DFT results

Task: estimate the DFT-PBEsol result for SrWF6 (strontium tungsten fluoride) (space group Fm-3m).
Answer: average volume per atom 21 Å³ per atom

Measurements on unstrained K2SrTa2O7 (I4/mmm) find a volume of 14.42 Å³/atom (diffraction).
Task: estimate the PET-MAD-S 1.6 (machine-learned potential) result for Ruddlesden–Popper K2SrTa2O7 (uniaxial strain ∥ [110]: -1%).
Answer: average volume per atom 14 Å³ per atom

Task: estimate the DFT (r2SCAN) result for HgMn3Se3Te (space group P3m1) (spins alternating (11-20) planes).
Answer: average volume per atom 27 Å³ per atom

Q: What does HSE12 give for the Pt-Pd-Fe compound Pt2PdFe3 (space group P3m1)?
A: The average volume per atom is 14 Å³ per atom.